AgGaTe$_{2}$ (space group P-4m2, #115) | hybrid DFT (HSE06) | computed smallest direct gap: 0.51 eV | ρ: 5.82 g/cm³ [measured: AgGaTe2 (I-42d): band gap 1.36 eV; AgGaTe2 (chalcopyrite, I-42d): density 6.05 g/cm³ (X-ray)]
tetragonal TlSe, temperature: 300, carriers: electrons, doping: 19 | strained cells' stresses (r2SCAN+rVV10) | longitudinal modulus used as AMSET input: 51 GPa
KThSe$_{4}$ (space group Pmmm, #47) | r2SCAN+rVV10, from the optical spectrum | ħω_p (Drude): 4.83 eV
Sc$_{2}$RuIn (space group P4/mmm, #123) | DFT (r2SCAN) | degree of current spin polarization (negative when minority-spin dominated): 0.0 % | smallest unscreened plasma frequency for any polarisation direction: 3.71 eV | largest principal value of the plasma frequency tensor: 5.35 eV | resistivity × mean free path (ρλ): 18.2 10⁻¹⁶ Ω m² | ρλ along the best axis: 12.4 10⁻¹⁶ Ω m² | ρλ figure of merit along the least favorable axis: 23.6 10⁻¹⁶ Ω m²
Ca$_{5}$Hg$_{3}$ (space group I4/mcm, #140) | DFT (r2SCAN) | r.m.s. velocity on the Fermi surface: 3.50 10⁵ m/s | intermediate-to-minimum plasma frequency ratio: 1.0
Li2GeF6 (space group P42/mnm) | DFT (r2SCAN) | ρ: 3.64 g/cm³ | signed distance to the hull of all other phases (positive above): -73 meV/atom | crystal binding energy relative to isolated atoms: 4.31 eV atom⁻¹
Hg$_{3}$GeF$_{6}$ (space group R-3, #148) | optB86b-vdW | cell volume per atom: 17.1 Å3/atom
NaBeF$_{3}$ (space group R3, #146) | r2SCAN+rVV10 | cell volume per atom: 12.1 Å3/atom
SrPd$_{2}$Ag$_{4}$ (space group I4/mmm, #139) | DFT (r2SCAN) | E$_{f}$: -0.23 eV atom⁻¹
RbSCN (space group Cm) | r2SCAN+rVV10 | ρ: 2.59 g/cm³ | signed distance to the hull of all other phases (positive above): 48 meV/atom | crystal binding energy relative to isolated atoms: 4.62 eV atom⁻¹
RbAc$_{2}$CuSe$_{4}$ (space group Cmcm, #63) | DFT (r2SCAN) | cell volume per atom: 31.9 Å3/atom
LiNiSb (space group P4/nmm, #129) | DFT (r2SCAN) | net spin moment: 0.00 μB per atom